When SnS (orthorhombic, Pnma) is measured, the band gap is 1.07 eV (ceramic). At the r2SCAN+rVV10 level, SnS in P21/m shows a computed bandgap energy of 0.31 eV.
According to OFR2, diiron silicide in #164 has an average DOS within approximately ±0.4 eV of the Fermi level of 0.532 states/eV per atom, a spin polarization near the Fermi level of 44.23 % and a largest single-site spin moment (m_max) of 2.573 μ_B.